{"formula": "Rb4Au4Se2TeS", "sg": "Imm2", "xc": "DFT (PBEsol)", "theoretical band-gap energy [eV]": 1.65}
{"formula": "HfWNb2C4", "sg": "Pmmm", "xc": "HSE06 hybrid DFT", "theoretical band-gap energy [eV]": 0.00}
{"formula": "Cd₄Se₅TeZn₂", "sg": "No. 156", "case": "at 0.5 GPa", "xc": "r2SCAN meta-GGA", "remark": "without LO-TO splitting", "top zone-centre optical mode [1/cm]": 225}
{"formula": "Ag₂BiIn", "sg": "No. 59", "xc": "HSE06 hybrid DFT", "theoretical band-gap energy [eV]": 0.00}
{"formula": "AuBi₃Co", "sg": "No. 11", "xc": "r2SCAN meta-GGA", "minimum first-shell distance around Bi [angstrom]": 2.681, "maximum first-shell bond length around bismuth [angstrom]": 2.983}
{"formula": "Pb₄SSe₄Sn", "sg": "No. 160", "xc": "HSE06 hybrid DFT", "average volume per atom [Å³ per atom]": 28.4}
{"formula": "antifluorite lithium telluride", "case": "under biaxial strain of -0.5% in the (001) plane", "xc": "DFT (PBEsol)", "average volume per atom [Å³ per atom]": 22.2, "experiment": "unstrained Li2Te (Fm-3m): volume 22.93 Å³/atom (diffraction)"}
{"formula": "AlNZr₆", "sg": "No. 148", "xc": "HSE06 hybrid DFT", "remark": "without LO-TO splitting", "top zone-centre optical mode [1/cm]": 537}